First-principles data

crystal & symmetry & functional & volume [Å³/atom] & measured \\
\hline
rhombohedral HGaO2 & No. 160 & hybrid DFT (HSE06) & 8.8 & HGaO2 (Pnma): volume 8.21 Å³/atom (303 K, diffraction) \\
monoclinic CaSr2B2O6 & No. 12 & r2SCAN+D4 & 12.4 & - \\